DFT results

orthorhombic AgMgGaTe₃ (space group No. 20) / HSE / theoretical band gap: 1.78 eV
monoclinic ZrSe₂S (space group No. 11) / HSE / theoretical band gap: 1.28 eV
Nd3Rh2Ge2 (space group Pbcm) / the free ion's multiplets / free f ion's effective moment at 300 K: 3.7 μB
trigonal In₄Sb₂S₉ (space group No. 165) / phonons at Γ and the response to a field (r2SCAN) / static permittivity, as AMSET was given it: 38.1 / polar phonon's effective energy: 30 meV
cubic ScFeCo₂ (space group No. 225) / r2SCAN, with independent particles / film's extinction coefficient k at 248 nm: 3.03 / film's refractive index n at 248 nm: 2.25
C14 NbMn₂(101̄2) / r²SCAN / work function: 3.91 eV
hexagonal ErRhIn(101̄0) (space group No. 189) / r²SCAN / work function: 3.43 eV
La2BiO2 (space group I4/mmm) / r²SCAN / density: 7.28 g/cm³ / energy above competing phases: -101 meV/atom / cohesive energy: 6.09 eV/atom / states at Fermi level: 0.15 per eV per atom
orthorhombic Na₃Lu(PO₄)₂ (space group No. 58) / r2SCAN0, of the electrons alone, at long wavelengths / birefringence: 0.024 / refractive index: 1.577
rhombohedral CaHf(BO₃)₂ (space group No. 148) / PBE0 / formation energy: -3.08 eV per atom
trigonal CaMg₂Sb₂ (space group No. 164) / Boltzmann equation in r2SCAN / share of the lattice thermal conductivity that is tunnelling between modes at 300 K by the Boltzmann equation in r2SCAN: 1.22 % / ratio of the best direction's lattice thermal conductivity to the worst's at 300 K by the Boltzmann equation in r2SCAN: 1.15 / lattice thermal conductivity in its worst direction at 300 K by the Boltzmann equation in r2SCAN: 4.87 W/(m K) / mean width of the phonons, as a share of their frequency, at 300 K by the Boltzmann equation in r2SCAN: 1.37 % / mean lattice thermal conductivity in r2SCAN at 300 K: 5.34 W/(m K); vs measured: thermal conductivity = 4.55 W/(m K) (polycrystal, 295 K, laser flash)
trirutile magnesium bismuthate / r²SCAN / shear modulus: 70 GPa / Young's modulus: 181 GPa
BaZnO2 (space group P3121) / PBE0 / band gap by PBE0: 4.65 eV
tetragonal LaAgOTe (space group No. 129), temperature: 900, bands: hse06, carriers: holes, doping: 19 / strained cells' stresses (r2SCAN) / longitudinal modulus, as AMSET was given it: 112 GPa
hexagonal Li₂Ca₃N₆ (space group No. 193) / r²SCAN (remark: the magnetic order is undecided) / magnetic moment: 0.03 μB per atom
HfNi2Al5 (space group I4/mmm), (101) surface, no spin / r2SCAN+rVV10 / work function: 4.55 eV